{"formula": "NbNi4Al", "sg": "F-43m, cubic", "xc": "hybrid DFT (HSE06)", "volume per atom [Å³/atom]": 12.1}
{"formula": "Sc4SSe5", "sg": "C2/m, monoclinic", "xc": "DFT (r2SCAN)", "volume per atom [Å³/atom]": 23.9}
{"formula": "CaCo2Ge2", "sg": "I4/mmm, tetragonal", "xc": "DFT (PBEsol)", "volume per atom [Å³/atom]": 15.6}
{"formula": "Cd6S5Se", "sg": "R3m", "case": "at 2 GPa", "xc": "Stillinger-Weber (force field)", "volume per atom [Å³/atom]": 24.5}
{"formula": "SbNbO4", "sg": "Cmc2_1, orthorhombic", "xc": "DFT (PBEsol)", "volume per atom [Å³/atom]": 13.8, "experiment": "SbNbO4 (Pna21): volume = 13.47 Å³/atom (diffraction)"}
{"formula": "PtCo5Al6", "sg": "Cmmm, orthorhombic", "xc": "DFT (r2SCAN)", "volume per atom [Å³/atom]": 11.9}
{"formula": "MgCdZn2Se4", "sg": "I-4m2, tetragonal", "xc": "MACE-MPA-0 (machine-learned potential)", "volume per atom [Å³/atom]": 20.9}
{"formula": "lutetium orthoarsenate", "sg": "I4_1/a, tetragonal", "xc": "DFT (r2SCAN)", "volume per atom [Å³/atom]": 11.3, "experiment": "LuAsO4 (I41/amd): volume = 12.53 Å³/atom (diffraction)"}
{"formula": "AuPd5", "sg": "C2/m", "case": "at 16 GPa", "xc": "PET-OMat-S (machine-learned potential)", "volume per atom [Å³/atom]": 14.5}
{"formula": "HfTiMo2O10", "sg": "P-1", "case": "+2.4% uniaxial strain along [001]", "xc": "DFT (PBEsol)", "volume per atom [Å³/atom]": 15.9}
{"formula": "LaScAg2Cd2P4", "sg": "P3m1, trigonal", "xc": "PET-OMAD-S (machine-learned potential)", "volume per atom [Å³/atom]": 20.1}
{"formula": "Ga2PAs", "sg": "R-3m", "xc": "DFT (PBEsol)", "volume per atom [Å³/atom]": 21.6}
{"formula": "Ba2Pd4AuP3", "sg": "P-4m2, tetragonal", "xc": "optPBE-vdW", "volume per atom [Å³/atom]": 20.7}
{"formula": "GaAl4N2As3", "sg": "I-4m2, tetragonal", "case": "6 GPa", "xc": "PET-OMat-S (machine-learned potential)", "volume per atom [Å³/atom]": 16.3}
{"formula": "In4Ga3AlAs8", "sg": "P-4m2, tetragonal", "case": "under uniaxial strain of +3% in the [110] direction", "xc": "DFT (r2SCAN)", "volume per atom [Å³/atom]": 25.8}
{"formula": "Ti3Cu5", "sg": "P4/mmm, tetragonal", "xc": "DFT (PBEsol)", "volume per atom [Å³/atom]": 13.2}